Calculated properties

When a (110)-oriented NaCl-type AgI surface (d_slab = 12.7 Å) is calculated with GGA-PBEsol, the mean distance to the nearest neighbour is 2.877 Å, the distance between the film's outermost nuclei is 10.78 Å and the shortest distance between two atoms is 2.815 Å.
When a 2D sheet of α-HgI₂ (P4₂/nmc, #137) (3 ML) is calculated with r2SCAN+D3(BJ), the electron effective mass is 0.26 electron masses.
We ran GGA-PBEsol on ilmenite-type LiNbO₃ (R3̄, #148) and found that its lattice constant a is 5.195 Å and its lattice constant c is 14.17 Å. As measured, it has a = 5.212, c = 14.356 Å (diffraction).
When a tantalum-on-titanium substitution (Ta_Ti) in Ti₂AuCuSi₄ (P4̄m2, #115) (substituted fraction x = 1/8) is calculated with PBE+rVV10L (remark: doubtful: it includes the strain energy of another functional's geometry), the substitution energy is 0.31 eV.
We ran r²SCAN on the (100) surface plane of neighborite (NaMgF₃) (d_slab = 11.0 Å) and found that its electron affinity is 1.72 eV.
When neutral antisite gallium on the indium sublattice (Ga_In) in InGaNAs (R3m, #160) (vs. pure elements, 28 atoms/cell) is calculated with RPBE (remark: doubtful: it includes the strain energy of another functional's geometry), the formation energy is -0.23 eV.
When a (010) slab of TiSi (ca. 12 Å thick, outermost titanium exchanged for vanadium) is calculated with GGA-PBE, the density of states within about 0.2 eV of the Fermi level is 0.798 states/eV per atom.
When Ni₄BiAs₃P₄ (P1, #1) is calculated with PET-OMat-S (machine-learned potential), the formation energy is -0.22 eV per atom.
We ran HSE06@PBE on LiAgReI₆ (R3, #146) and found that its computed band gap is 1.61 eV.
We ran revPBE on a (010)-oriented Ga₃P₂As surface (Imm2, #44) (d_slab = 5.9 Å) and found that its ionization energy is 4.99 eV.
We ran AM05 on a (0001)-oriented ScZn₃ surface (P6₃/mmc, #194) (d_slab = 4.4 Å) (remark: doubtful) and found that its density of states within about 0.2 eV of the Fermi level is 1.123 states/eV per atom.
When a (112̄0)-oriented Li₄NCl surface (R3̄m, #166) (d_slab = 3.6 Å) is calculated with revPBE, the surface energy is 0.37 J/m².
We ran PBE+D3 on a (112̄0)-oriented ordered Cd₀.₅Zn₀.₅S surface (P3m1, #156) (d_slab = 9.8 Å) and found that its ionization energy is 6.10 eV.
When MoAg (P21/m) is calculated with GGA-PBEsol, the lattice constant a is 2.699 Å, the lattice constant b is 4.087 Å and the lattice constant c is 5.818 Å.
When an aluminum-on-tin substitution (Al_Sn) in TiSn₂S₆ (C2/m, #12) (substituted fraction x = 1/6) is calculated with DFT-LDA, the substitution energy is -1.41 eV.
We ran GGA-PBEsol on a (010)-oriented NbW₃ surface (Cmmm, #65) (d_slab = 9.0 Å) and found that its work function is 4.80 eV.
We ran SevenNet-l3i5 (machine-learned potential) on TiIrO₄ (P2₁/c, #14) and found that its formation energy is -1.85 eV per atom.
We ran GGA-PBEsol on a neutral hafnium monovacancy (V_Hf) in a sheet of HfZrN₂Cl₂ (24-site supercell) (remark: doubtful) and found that its electron affinity is 6.35 eV.
When a (111) slab of Ag₃Au (~9 Å thick) is calculated with GGA-PBEsol (remark: doubtful), the density of states within about 0.2 eV of the Fermi level is 0.198 states/eV per atom.
When a (100)-oriented ordered Ga₀.₈Al₀.₂As surface (Imm2, #44) (d_slab = 6.0 Å) is calculated with GGA-PBE, the ionization energy is 5.01 eV.
We ran PBE+D3(BJ) on BiSbSe₃ (R3m, #160) and found that its lattice constant a is 4.085 Å, its lattice constant c is 28.24 Å, its density is 6.928 g/cm³, its mean distance to the nearest neighbour is 2.865 Å and its mean spacing of the layers is 9.413 Å.
When a neutral germanium monovacancy (V_Ge) (site 6 of 7) in ordered Sn₀.₁₂₅Ge₀.₈₇₅ (P3m1, #156) (32-site supercell) is calculated with DFT-LDA (remark: doubtful: the moment doesn't fit the electron count, so bands are partly filled on this k-mesh), the net spin moment of the cell is 0.626 μB and the largest spin moment on one atom is 0.033 μB.
We ran mBJ on a neutral scandium monovacancy (V_Sc) (site 1 of 2) in YSc₂N₃ (C2/m, #12) (24-site supercell) and found that its largest spin moment on one atom is 0.515 μB.
We ran GGA-PBEsol on rhombohedral BiFeO₃ (R3c, #161) (remark: not the ground state) and found that its magnetic moment is 0.80 μB per atom. Measurements on BiFeO3 (perovskite) find a saturation moment per atom of 0.01 μB (in a saturating field, 5 K, weak ferromagnetism of canted antiferromagnet, epitaxial film, SQUID magnetometry).
When Hg substituting for Ga in Cu2InGaSe4 (I-4) (1 in 4) is calculated with WC, the computed gap between filled and empty levels is 0.000 eV.
When the (111) surface of L12 MnNi3 (Pm-3m) (6.1 Å film) is calculated with GGA-PBEsol, the work function is 4.95 eV.
We ran PET-OMAD-S+D3(BJ) (machine-learned potential) on a cadmium-on-indium substitution (Cd_In) (site 2 of 3) in In₃GaP₃As (Cm, #8) (substituted fraction x = 1/12) and found that its substitution energy is 0.73 eV.
When AgInGe₂O₆ (R3̄, #148) is calculated with LAK (remark: doubtful), the hole mass (harmonic mean over directions) is 2.801 m_e.
We ran GGA-PBE on a (101̄0)-oriented Na₂LiF₃ surface (P3̄m1, #164) (d_slab = 8.2 Å) and found that its electron affinity is 1.68 eV.
When a (001)-oriented rutile ZnF₂ surface (d_slab = 6.3 Å) is calculated with r²SCAN, the computed band gap is 4.47 eV. When bulk ZnF2 (P42/mnm) is measured, the band gap is 7.0 eV.
When a (101̄0)-oriented LiGaS₂ surface (P3̄m1, #164) (d_slab = 12.2 Å) is calculated with HSE06@PBE, the ionization energy is 6.85 eV.
When the (111) surface of Pd (Fm-3m) (4.5 Å film) is calculated with revPBE, the work function is 4.96 eV. Measurements on the (111) surface of Pd (Fm-3m) find a work function of 5.16 eV (single crystal, (111) face).